KBiTe$_2$ (R3m) (at 3 GPa) was studied in r2SCAN, where its average volume per atom equals 34.3 Å³/atom.
Within r²SCAN+rVV10, W$_6$PtAg (Pm$\bar{3}$) (on the lattice of Nb6PtAg) is found to have a DOS within ~0.2 eV of E$_F$ of 0.938 states/eV per atom.
A15 V$_3$Ir (Pm$\bar{3}$n) was studied in PBEsol (remark: doubtful: the differences between the cells may be largely numerical noise or rounding; without LO-TO splitting), where its highest optical phonon frequency at Γ equals 334 cm-1.
Within rVV10, stibnite (Sb$_2$S$_3$) is found to have an average volume per atom of 25.5 Å³/atom. In the lab, it shows a volume of 24.25 Å³/atom (173 K, diffraction).
Within M06-2X, BeHgS$_2$ (Cm) (+1.5% biaxial strain in the (001) plane, other dimensions held) is found to have a computed electronic band gap of 4.52 eV.
Ac4N2S3 (C2/m) was studied in r2SCAN, where its compression modulus equals 56 GPa.
Within PBEsol, HgSnS (Pmn2$_1$) (remark: doubtful: the gap is so narrow that the bands may be inverted) is found to have an orientationally averaged effective hole mass (harmonic average) of 0.246 m_0.
Within GFN1-xTB (tight binding), rock salt BeTe is found to have an E − E$_{ZB}$ of 719.2 meV per atom.
Within LDA, MgTe (Fm$\bar{3}$m) is found to have a computed electronic band gap of 0.38 eV. Experimentally, MgTe (phase not stated) has a band gap of 3.49 eV.
TiSeTe (P$\bar{3}$m1) was studied in r²SCAN+D3(BJ) (remark: without LO-TO splitting), where its highest optical phonon frequency at Γ equals 302 cm-1.
Within PBEsol, marcasite-type RuSb2 (Pnnm) is found to have an enthalpy of formation of -0.26 eV atom⁻¹. As measured, RuSb2 (Pnnm) has a formation enthalpy of -50.4 kJ/mol (give or take 0.016, by direct synthesis calorimetry).
cubic CsHgCl$_3$ (Pm$\bar{3}$m) was studied in M06-SX (remark: doubtful), where its computed E$_g$ (direct) equals 2.398 eV.
Within r2SCAN, BeCu2GeTe2Se2 (C2) is found to have an enthalpy of formation of -0.31 eV atom⁻¹.
KCa$_2$Cd$_2$As$_3$ (R$\bar{3}$m) was studied in SevenNet-l3i5 (machine-learned potential), where its lowest zone-centre optic mode frequency (negative when imaginary) equals 34.49 cm-1.
Rb$_3$BiF$_6$ (R3) was studied in r2SCAN, where its average volume per atom equals 22.0 Å³/atom.
Zr$_2$N$_2$O (C2/m) was studied in HSE06, where its mean bond length between the Zr site and its 6 nearest neighbours equals 2.252 angstrom.
Hf$_3$TaC$_4$ (I4/mmm) was studied in PET-OMat-S (machine-learned potential), where its compression modulus equals 252 GPa.
Ba3V2O8 (R-3m) (-1.5% uniaxial strain along [1-100]) was studied in PBEsol (remark: without LO-TO splitting), where its highest optical phonon frequency at Γ equals 861 cm-1.
Within PET-OMAD-S (machine-learned potential), PdGe (P2$_1$3) (at 5 GPa) is found to have an average volume per atom of 14.8 Å³/atom. As measured, PdGe (Pnma) at ambient pressure has a volume of 15.75 Å³/atom (diffraction).
Within r2SCAN, SrMg$_5$Bi$_4$ (P$\bar{3}$m1) is found to have an enthalpy of formation of -0.53 eV atom⁻¹.
Within PBEsol, TaMo$_2$Ga (P4/mmm) (remark: without LO-TO splitting) is found to have a highest optical phonon frequency at Γ of 235 cm-1.
K$_2$AuSb (Cmcm) was studied in LDA, where its average volume per atom equals 30.7 Å³/atom.
Within MACE-MPA-0 (machine-learned potential), Ga6N2P3As (P3m1) (+3% biaxial strain in the (0001) plane) is found to have a lowest zone-centre optic mode frequency (negative when imaginary) of 41.25 cm-1.
Within PBEsol, In$_4$N$_3$As (P3m1) (remark: without LO-TO splitting) is found to have a highest optical phonon frequency at Γ of 527 cm-1.
Within r2SCAN, Ag$_2$GeTe$_2$S (Cmc2$_1$) (remark: doubtful: the gap is so narrow that the bands may be inverted) is found to have an orientationally averaged effective hole mass (harmonic average) of 0.739 m_0.
ScGaO$_3$ (Pcca) was studied in r²SCAN+D3(BJ)-ATM, where its average volume per atom equals 11.5 Å³/atom.
Within PET-OMat-S (machine-learned potential), V$_5$Mo$_2$ (R$\bar{3}$m) is found to have a compression modulus of 193 GPa.
AgMgCuSe2 (P2/c) was studied in PBEsol (remark: without LO-TO splitting), where its highest optical phonon frequency at Γ equals 318 cm-1.
Ta2Mn (I4/mcm) was studied in PBEsol, where its average volume per atom equals 15.5 Å³/atom.
Within r²SCAN+D3(BJ), hcp Au (P63/mmc) is found to have an average volume per atom of 17.2 Å³/atom. In experiments on Au (P63/mmc), the volume is 17.77 Å³/atom (diffraction).
CaTl2SiSe4 (I-42m) was studied in r²SCAN+rVV10, where its enthalpy of formation equals -0.94 eV atom⁻¹.
Within PBEsol, CaIrGe$_2$ (R$\bar{3}$m) (on the lattice of SrIrGe2) is found to have a DOS within ~0.2 eV of E$_F$ of 0.629 states/eV per atom and an average Fermi velocity of 4.029 10⁵ m/s.